Calculated properties

1. β-tin Si (001) surface (space group No. 141), 9.8 Å film: r²SCAN (remark: doubtful: it includes the strain energy of another functional's geometry) surface energy 1.0 J/m2 [lab value: Si (Fd-3m): surface energy 1.24 J/m²]
2. SnSi2Ge3 (space group No. 156), neutral Sn vacancy, 24-atom cell, from the pure elements: PBEsol formation energy 1.8 eV
3. Al5InAs5P (space group No. 8): PBEsol+D3 (remark: doubtful: it includes the strain energy of another functional's geometry) formation energy -0.4 eV/atom
4. Fe2PtPd (110) surface (space group No. 47), 4.3 Å film: PBE work function 4.8 eV
5. Ti2Pt2GeSi (11-20) surface (space group No. 160), 6.2 Å film: LDA work function 4.3 eV
6. Sn3Ge5S4Se4 (space group Pm), sheet, 2 layers: r²SCAN+rVV10 electron effective mass 0.32 m_e
7. Ti3GeO8 (space group P2/m), neutral Ti vacancy (site 2 of 2), 48-atom cell: rev-vdW-DF2 (remark: doubtful) net spin moment of the cell 0.013 μB
8. YAlO3 (space group No. 167): PBE mean electronic relative permittivity 4.238, long-wavelength refractive index (mean over directions) 2.059, birefringence (extraordinary less ordinary index) -0.047 [lab value: YAlO3 (Pnma): refractive index 1.95, size of the birefringence 0.017 (single crystal, at 589 nm); YAlO3 (orthorhombic distorted perovskite (Pbnm), Pnma): electronic permittivity 3.7 (single crystal, along c, 300 K, spectroscopic ellipsometry)]
9. LiCoAs (space group P4/nmm): r²SCAN (remark: doubtful: it includes the strain energy of another functional's geometry) formation energy -0.5 eV/atom
10. Ir4Pt (110) surface (space group No. 87), 8.6 Å film: LDA density of states within about 0.2 eV of the Fermi level 1.181 states/eV per atom
11. HfNbN2 (space group P3m1), neutral O interstitial, 36-atom cell, from the pure elements: PBEsol formation energy 0.0 eV
12. Li2AgCl3 (010) surface (space group No. 71), 7.9 Å film: PW91 (remark: doubtful: it includes the strain energy of another functional's geometry) surface energy 0.1 J/m2
13. SnSi3 (space group No. 12): r²SCAN elastic Debye temperature 443.3 K
14. In2BrCl, 2D slab: PBEsol (remark: doubtful) ionization potential 4.8 eV
15. MgO (space group Fm-3m), Sb substituting for Mg, 1 in 16: WC (remark: doubtful: it includes the strain energy of another functional's geometry) substitution energy 8.5 eV
16. Ga4Se3S (space group Imm2), neutral Ga vacancy (site 1 of 4), 32-atom cell: LDA (remark: doubtful) net spin moment of the cell 0.389 μB, largest spin moment on one atom 0.095 μB
17. O1-NiO2, 2D slab, 4 layers: PBE+D3(BJ) cleavage energy 0.3 J/m2
18. LaRu3B2 (space group P6/mmm), Y substituting for La, 16.7% Y: r²SCAN density of states within about 0.4 eV of the Fermi level 0.669 states/eV per atom
19. Mo3WPt6Au6 (space group I4mm): PBE magnetic moment 0.5 μB/atom
20. orthorhombic ZnSiN2 (010) surface (space group No. 33), 9.5 Å film: RPBE electron affinity 3.5 eV
21. Ta2CrV2N5 (space group No. 156): PBE density of states within about 0.4 eV of the Fermi level 0.279 states/eV per atom
22. SnGeSTe (space group No. 160): PET-OMAD-S (machine-learned potential) formation energy -0.3 eV/atom
23. Ga4TeSe3 (space group No. 156), S replacing Se (site 2 of 3), 1 in 12: PBEsol+D3(BJ) (remark: doubtful: it includes the strain energy of another functional's geometry) substitution energy -0.3 eV
24. ZrSnS2Se2 (space group No. 6), 2D slab, 2 layers: r²SCAN+D3(BJ) (remark: doubtful: the k-points may have missed a band edge, or a crossing of bands) work function 6.4 eV
25. Hf2S3Se (space group No. 156), Cl replacing S (site 3 of 3), 1 in 12: MACE-MPA-0+D3(BJ) (machine-learned potential) substitution energy -0.3 eV
26. brucite-type H2FeO2, 2D slab, 2 layers: LDA+U (remark: doubtful: the run may have ended in a false, metastable or unconverged electronic or spin state) calculated band gap 0.0 eV
27. pseudobrookite Fe2TiO5 (001) surface, 15.2 Å film: PBE (remark: not the ground state) calculated band gap 0.0 eV [lab value: bulk Fe2TiO5 (pseudobrookite, Cmcm): band gap 2.3 eV]
28. SrCaTi2O6 (space group I-42m), (100) surface, 10.8 Å film: HSE06 ionization potential 7.3 eV
29. Sn4SSe2Te (space group No. 6): LDA electron effective mass 0.21 m_e
30. rutile ZnF2 (110) surface, 6.7 Å film: PBE electron affinity 5.0 eV
31. PdNiGe2 (100) surface (space group No. 31), 7.0 Å film: RPBE work function 4.4 eV
32. Zn4S3Se (11-20) surface (space group No. 156), 5.7 Å film: PBEsol mean distance to the nearest neighbour 2.282 Å, distance between the film's outermost nuclei 4.386 Å, shortest distance between two atoms 2.237 Å